Calculated properties

Ni3B2O6 kotoite
functional: GGA-PBE
remark: in its own antiferromagnetic order
net spin moment: 0.0 μB/atom

sillenite TiBi12O20
functional: optB86b-vdW
elastic stiffness c33: 126 GPa
elastic stiffness c44: 25.6 GPa
elastic stiffness c66: 25.6 GPa
experiment: C44 24 GPa (295 K)

GaP
functional: PBE0
remark: without LO-TO splitting
ω_max(Γ): 364 1/cm
experiment: highest zone-centre phonon 364.2 cm⁻¹ (far-infrared ellipsometry)

C15 Ir2Y
functional: B3LYP
lattice parameter along the a axis: 7.617 angstrom
experiment: a = 7.524 Å (C15 Cu2Mg type)

Ca5(BO3)3F in Cm, on the r2SCAN structure
functional: HISS
calculated Eg: 7.0 eV

gahnite (Al2ZnO4)
functional: SCAN
E_form: -2.9 eV per atom
experiment: formation enthalpy -2067 kJ/mol (cubic)

ZnCs2Ge3S8 in P21/c, monoclinic
functional: MS2
remark: it relaxed far from the starting structure
calculated direct gap Eg^dir: 2.72 eV

o-LiBH4
functional: r²SCAN
E_form: -0.4 eV per atom
experiment: formation enthalpy -184.7 kJ/mol, or -0.3191 eV/atom (powder, 298.15 K, calorimetry of hydrolysis in aqueous HCl)

layered CoLiO2
functional: RPBE
atomic volume: 8 Å³/atom
experiment: volume 8.04 Å³/atom (298 K, diffraction)

CdTe
functional: B3LYP
atomic volume: 37 Å³/atom
experiment: volume 34.01 Å³/atom (diffraction)

Pb2MnO4 in P-421c
functional: r2SCAN0
E_form: -1.5 eV per atom

CdCl2-type NiI2
functional: PBE+U
site-resolved spin magnetic moment of Ni: 1.56 μ_B
experiment: ordered moment 1.6 μB (for Ni, at 4.2 K)

V2ZnBa2O8 in P21/c, monoclinic, structure from r2SCAN relaxation
functional: CAM-B3LYP
calculated direct gap Eg^dir: 8.37 eV

Pb in Fm-3m
functional: optB88-vdW
longitudinal wave velocity vl: 2.30 km s⁻¹
transverse speed of sound: 1.02 km s⁻¹
Debye temperature θD: 106 K
experiment: longitudinal speed of sound 2160 m/s, or 2.16 km/s (293 K), transverse speed of sound 0.7 km/s (isotropic), Debye temperature 88 K (fcc)

SrNa2GeS4 in R3c, rhombohedral
functional: r²SCAN
lattice parameter along the a axis: 23.646 angstrom
unit cell dimension c: 6.942 angstrom
experiment: a = 23.543, c = 6.946 Å (296 K, diffraction)

A15 Mo3Al in Pm-3n
functional: revPBE+D3
atomic volume: 15 Å³/atom